{"formula": "defect chalcopyrite zinc gallium selenide", "xc": "GGA-PBEsol", "ρ [g cm⁻³]": 5.252, "nearest-neighbor distance averaged over all atoms [Å]": 2.427, "unit-cell parameter a [Å]": 5.505, "unit-cell edge length c [Å]": 10.87, "average nearest-neighbor distance at the 4-coordinate Zn site [Å]": 2.453, "experiment": "density = 5.21 g/cm³ (defect chalcopyrite, structure uncertain), a = 5.496, c = 10.99 Å (thiogallate)"}
{"formula": "cubic CdY", "sg": "Pm-3m", "xc": "GGA-PBEsol", "ρ [g cm⁻³]": 6.663, "nearest-neighbor distance averaged over all atoms [Å]": 3.194, "unit-cell parameter a [Å]": 3.688, "average nearest-neighbor distance at the 8-coordinate Cd site [Å]": 3.194, "experiment": "a = 3.719 Å (diffraction)"}
{"formula": "hexagonal nickel arsenide (NiAs)", "sg": "P63/mmc", "case": "started as wurtzite", "xc": "GGA-PBE", "ρ [g cm⁻³]": 6.399, "nearest-neighbor distance averaged over all atoms [Å]": 2.337, "unit-cell parameter a [Å]": 4.047, "unit-cell edge length c [Å]": 4.888, "minimum pair distance r_min around Ni sites [Å]": 2.337, "experiment": "a = 3.638, c = 5.059 Å (NiAs type (B8)); NiAs (hexagonal, P63/mmc): density = 7.72 g/cm³"}
{"formula": "HfWO5", "sg": "I4mm", "xc": "GGA-PBE", "ρ [g cm⁻³]": 5.351, "nearest-neighbor distance averaged over all atoms [Å]": 1.875, "unit-cell parameter a [Å]": 5.321, "unit-cell edge length c [Å]": 9.695, "average nearest-neighbor distance at the 5-coordinate Hf site [Å]": 2.024}
{"formula": "trigonal Ga3InN3As", "sg": "P3m1", "xc": "GGA-PBEsol", "ρ [g cm⁻³]": 6.157, "nearest-neighbor distance averaged over all atoms [Å]": 2.041, "unit-cell parameter a [Å]": 3.439, "unit-cell edge length c [Å]": 11.61, "average nearest-neighbor distance at the 4-coordinate N site [Å]": 2.066}
{"formula": "β-quartz germanium dioxide", "xc": "GGA-PBE", "ρ [g cm⁻³]": 3.390, "unit-cell parameter a [Å]": 5.449, "unit-cell edge length c [Å]": 5.979, "experiment": "GeO2 (phase not stated): density = 4.228 g/cm³ (298 K)"}
{"formula": "Ta3CN2", "sg": "Ima2", "xc": "GGA-PBEsol", "ρ [g cm⁻³]": 14.05, "nearest-neighbor distance averaged over all atoms [Å]": 2.084, "unit-cell parameter a [Å]": 5.826, "unit-cell parameter b [Å]": 9.003, "unit-cell edge length c [Å]": 5.255}
{"formula": "trigonal Ni2Pt", "sg": "P-3m1", "xc": "GGA-PBEsol", "ρ [g cm⁻³]": 14.08, "nearest-neighbor distance averaged over all atoms [Å]": 2.485, "unit-cell parameter a [Å]": 2.629, "unit-cell edge length c [Å]": 6.154, "average nearest-neighbor distance at the 12-coordinate Pt site [Å]": 2.625}
{"formula": "tetragonal PbAl2SrO6", "sg": "P4/mmm", "xc": "GGA-PBE", "ρ [g cm⁻³]": 6.614, "nearest-neighbor distance averaged over all atoms [Å]": 2.066, "unit-cell parameter a [Å]": 3.827, "unit-cell edge length c [Å]": 7.623, "average nearest-neighbor distance at the 12-coordinate Sr site [Å]": 2.722}
{"formula": "cubic CuLi", "sg": "Pm-3m", "xc": "GGA-PBEsol", "ρ [g cm⁻³]": 4.708}
{"formula": "trigonal AlGaBAs3", "sg": "P3m1", "xc": "GGA-PBE", "ρ [g cm⁻³]": 4.516, "nearest-neighbor distance averaged over all atoms [Å]": 2.290, "unit-cell parameter a [Å]": 3.829, "unit-cell edge length c [Å]": 19.24, "mean first-shell distance ⟨R⟩ for the As site [Å]": 2.355}
{"formula": "monoclinic SiSn", "sg": "Cm", "xc": "GGA-PBEsol", "ρ [g cm⁻³]": 4.564, "nearest-neighbor distance averaged over all atoms [Å]": 2.513, "unit-cell parameter a [Å]": 13.98, "unit-cell parameter b [Å]": 4.216, "unit-cell edge length c [Å]": 7.354, "lattice angle β of the conventional cell [°]": 99.75}
{"formula": "Ga2BN3", "sg": "R3", "xc": "r²SCAN", "ρ [g cm⁻³]": 5.651, "nearest-neighbor distance averaged over all atoms [Å]": 1.715, "unit-cell parameter a [Å]": 5.164, "unit-cell edge length c [Å]": 14.68, "average nearest-neighbor distance at the 4-coordinate B site [Å]": 1.670}
{"formula": "Sn3Se2Te", "sg": "I4/mmm", "xc": "GGA-PBEsol", "ρ [g cm⁻³]": 6.344, "nearest-neighbor distance averaged over all atoms [Å]": 2.977, "unit-cell parameter a [Å]": 4.298, "unit-cell edge length c [Å]": 18.18, "average nearest-neighbor distance at the 6-coordinate Sn site [Å]": 3.037}
{"formula": "monoclinic Ge7C", "sg": "Cm", "xc": "GGA-PBEsol", "ρ [g cm⁻³]": 5.468, "nearest-neighbor distance averaged over all atoms [Å]": 2.232, "unit-cell parameter a [Å]": 14.14, "unit-cell parameter b [Å]": 3.817, "unit-cell edge length c [Å]": 6.576, "lattice angle β of the conventional cell [°]": 117.0}
{"formula": "InBAlN3", "sg": "P21", "xc": "GGA-PBEsol", "ρ [g cm⁻³]": 5.435, "nearest-neighbor distance averaged over all atoms [Å]": 1.733, "unit-cell parameter a [Å]": 5.321, "unit-cell parameter b [Å]": 4.838, "unit-cell edge length c [Å]": 5.325, "lattice angle β of the conventional cell [°]": 119.8}
{"formula": "trigonal LuScBi2O6", "sg": "P3m1", "xc": "GGA-PBE", "ρ [g cm⁻³]": 8.681, "nearest-neighbor distance averaged over all atoms [Å]": 2.270, "unit-cell parameter a [Å]": 3.672, "unit-cell edge length c [Å]": 12.02, "mean first-shell distance ⟨R⟩ for the Bi site [Å]": 2.455}
{"formula": "orthorhombic AlBAs2", "sg": "Cmm2", "xc": "rev-vdW-DF2", "ρ [g cm⁻³]": 3.436, "nearest-neighbor distance averaged over all atoms [Å]": 2.068, "unit-cell parameter a [Å]": 3.693, "unit-cell parameter b [Å]": 7.457, "unit-cell edge length c [Å]": 6.586, "mean first-shell distance ⟨R⟩ for the As site [Å]": 2.024}
{"formula": "tetragonal Au2SbBi", "sg": "P4/mmm", "xc": "LDA", "ρ [g cm⁻³]": 13.42, "nearest-neighbor distance averaged over all atoms [Å]": 2.797, "unit-cell parameter a [Å]": 5.436, "unit-cell edge length c [Å]": 3.034, "average nearest-neighbor distance at the 4-coordinate Au site [Å]": 2.876}
{"formula": "trigonal NbTaCN", "sg": "P3m1", "xc": "GGA-PBE", "ρ [g cm⁻³]": 11.07, "nearest-neighbor distance averaged over all atoms [Å]": 2.246}
{"formula": "orthorhombic Hf2SrPbO6", "sg": "Pmm2", "xc": "GGA-PBEsol", "ρ [g cm⁻³]": 8.806, "nearest-neighbor distance averaged over all atoms [Å]": 2.152, "unit-cell parameter a [Å]": 4.110, "unit-cell parameter b [Å]": 8.243, "unit-cell edge length c [Å]": 4.163, "minimum pair distance r_min around Pb sites [Å]": 2.502}
{"formula": "rhombohedral RuNi2Co2", "sg": "R-3m", "xc": "GGA-PBEsol", "remark": "not the ground state", "ρ [g cm⁻³]": 10.04, "nearest-neighbor distance averaged over all atoms [Å]": 2.457, "unit-cell parameter a [Å]": 2.522, "unit-cell edge length c [Å]": 30.30, "average nearest-neighbor distance at the 12-coordinate Ru site [Å]": 2.537}
{"formula": "Ga3SbSe3Te3", "sg": "Cm", "xc": "GGA-PBEsol", "ρ [g cm⁻³]": 5.708, "nearest-neighbor distance averaged over all atoms [Å]": 2.563, "unit-cell parameter a [Å]": 19.69, "unit-cell parameter b [Å]": 4.050, "unit-cell edge length c [Å]": 6.968, "lattice angle β of the conventional cell [°]": 95.66}
{"formula": "trigonal AlGaSb2", "sg": "P3m1", "xc": "GGA-PBEsol", "ρ [g cm⁻³]": 4.880, "nearest-neighbor distance averaged over all atoms [Å]": 2.656, "unit-cell parameter a [Å]": 4.329, "unit-cell edge length c [Å]": 21.41, "average nearest-neighbor distance at the 4-coordinate Sb site [Å]": 2.659}